First-principles data

| formula | space group | system | theory | remark | result | lab value |
|---|---|---|---|---|---|---|
| rhombohedral Al4C3 | R-3m | -1% biaxial strain in the (10-10) plane | DD-r2SCANH | - | calculated band gap 2.31 eV | unstrained Al4C3 (R-3m): band gap = 3.0 eV (approximate value) |
| Pt-Cu compound PtCu | P4/mmm | - | HSE06 | - | V/N 13.6 Å³/atom | - |
| Nb₂VMoC₄ (niobium vanadium molybdenum carbide) | R3m | - | HSE06 | - | V/N 10.2 Å³/atom | - |
| V4CN3 | Cmm2 | on the lattice of Ta4CN3 | WC | - | density of states within about 0.2 eV of the Fermi energy 0.783 states/eV per atom | - |
| Sc₂AsO | R3̄m | - | MACE-MPA-0 (machine-learned potential) | - | V/N 15.8 Å³/atom | - |
| HfSe2Br2 | C2/m | - | r2SCAN+D3(BJ) | - | direction-averaged hole mass mh (harmonic mean) 1.556 m_e | - |
| ZrS2 | P63mc | +3% uniaxial strain along [11-20], other dimensions held | HSE06+D3 | - | softest optical mode frequency at q = 0 (negative if unstable) 15.33 1/cm | - |
| InPO₄ | F4̄3m | - | HSE06+BSE | - | binding energy Eb of the lowest-energy direct exciton 1.680 eV; n at 589 nm including e–h interaction 1.527 | InPO4 (orthorhombic, Cmcm): refractive index = 1.618 (middle principal value) |
| SOBr2 | P21/m | - | HSE06+D3(BJ) | - | ΔEf -0.57 eV atom⁻¹ | - |
| Co-Ni-Ga compound CoNi₂Ga | P4/mmm | - | r2SCAN | - | V/N 11.3 Å³/atom | - |
| CdSiN2 | I-42d | - | PET-MAD-S 1.6 (machine-learned potential) | - | V/N 11.8 Å³/atom | - |
| KGeAs | R3m | - | PET-OMat-S (machine-learned potential) | - | ΔEf -0.32 eV atom⁻¹ | - |
| Zr3Ge | Pm-3m | - | LDA | doubtful: it includes the strain energy of another functional's geometry | ΔEf -0.42 eV atom⁻¹ | - |
| Mg₄Rb₂KCsP₄ | I4mm | +1% biaxial strain in the (100) plane | PBEsol | without LO-TO splitting | top zone-centre optical mode 330 1/cm | - |
| ordered Ba₀.₈Ca₀.₂S | R3̄m | - | MACE-MPA-0 (machine-learned potential) | - | softest optical mode frequency at q = 0 (negative if unstable) 44.24 1/cm | - |
| Nb₃HfCN₃ | Amm2 | - | PBEsol | without LO-TO splitting | top zone-centre optical mode 695 1/cm | - |
| BaPb₂O₃ (barium lead oxide) | Imma | - | PBEsol | - | calculated band gap 1.45 eV | - |
| ScAgSe₂ (scandium silver selenide) | P3̄m1 | at 3 GPa | PET-OMAD-S (machine-learned potential) | - | V/N 20.0 Å³/atom | - |
| CdMgSi₂Sb₂P₂ | C2 | - | r2SCAN | - | density ρ 4.100 g cm⁻³; nearest-neighbor distance averaged over all atoms 2.438 Å; unit-cell parameter a 8.473 Å; unit cell dimension b 11.15 Å; cell length c 5.897 Å; angle between the a and c axes of the conventional cell 133.6 degrees | - |
| Hf-Ta-Nb-Cu compound HfTaNbCu | F4̄3m | on the lattice of HfTaNbIr | rSCAN | - | density of states within about 0.2 eV of the Fermi energy 0.783 states/eV per atom; mean magnitude of the group velocity on the Fermi surface 3.646 10⁵ m/s | - |
| CuAu-ordered CuInS₂ | P4̄m2 | - | r2SCAN | - | ΔEf -0.66 eV atom⁻¹ | CuInS2 (I-42d): formation enthalpy = -222 kJ/mol (give or take 0.034, from 902 to 1,110 K, by Knudsen-cell mass spectrometry) |
| Be₃Hg₂S₃Te₂ | R3m | - | MACE-MPA-0 (machine-learned potential) | - | V/N 22.0 Å³/atom | - |
| LiZnAs (lithium zinc arsenide) | P4/nmm | - | PBEsol | - | electron effective mass m* 0.42 m_e | - |
| Mg-Hf-Ir-Zn compound MgHfIrZn | F4̄3m | on the lattice of MgTiIrZn | PBEsol | - | density of states within about 0.2 eV of the Fermi energy 0.528 states/eV per atom; mean magnitude of the group velocity on the Fermi surface 4.888 10⁵ m/s; Drude plasma energy ħω_p averaged over directions 4.863 eV; orientation-averaged ρλ product 10.66 10⁻¹⁶ Ω m² | - |
| Sr-Ag compound Sr₂Ag₃ | Immm | on the lattice of Sr2Pd3 | PBEsol | - | intrinsic resistivity at 300 K 19.7 μΩ cm | - |
| Sc-Hf-Zr compound Sc₉HfZr₂ | Immm | - | r2SCAN | - | ΔEf 0.06 eV atom⁻¹ | - |
| LiCuSc₂Se₄ (lithium copper scandium selenide) | I4̄2m | - | PET-OMat-S (machine-learned potential) | - | ΔEf -1.20 eV atom⁻¹ | - |
| HfSiO₄ | I4₁/amd | at 20 GPa | r2SCAN | - | calculated direct gap Eg,dir 6.883 eV | - |
| Pd-Pt-Sn compound Pd₂PtSn₄ | C2/m | - | PBEsol | - | V/N 20.3 Å³/atom | - |
| Zn₂SnO₄ (zinc tin oxide) | I4̄2m | - | HSEsol | - | calculated direct gap Eg,dir 2.606 eV | - |
| Ti2TaS5Se | P3m1 | at 6 GPa | r2SCAN+D3(BJ) | - | softest optical mode frequency at q = 0 (negative if unstable) 43.58 1/cm | - |
| MgHg6Te7 | R3m | +0.8% uniaxial strain along [0001] | r2SCAN | - | unit-cell parameter a 4.634 Å; cell length c 79.92 Å; density ρ 7.109 g cm⁻³; nearest-neighbor distance averaged over all atoms 2.839 Å; min. Te–1NN distance 2.810 Å; d_max from Te to its first coordination shell 2.868 Å | - |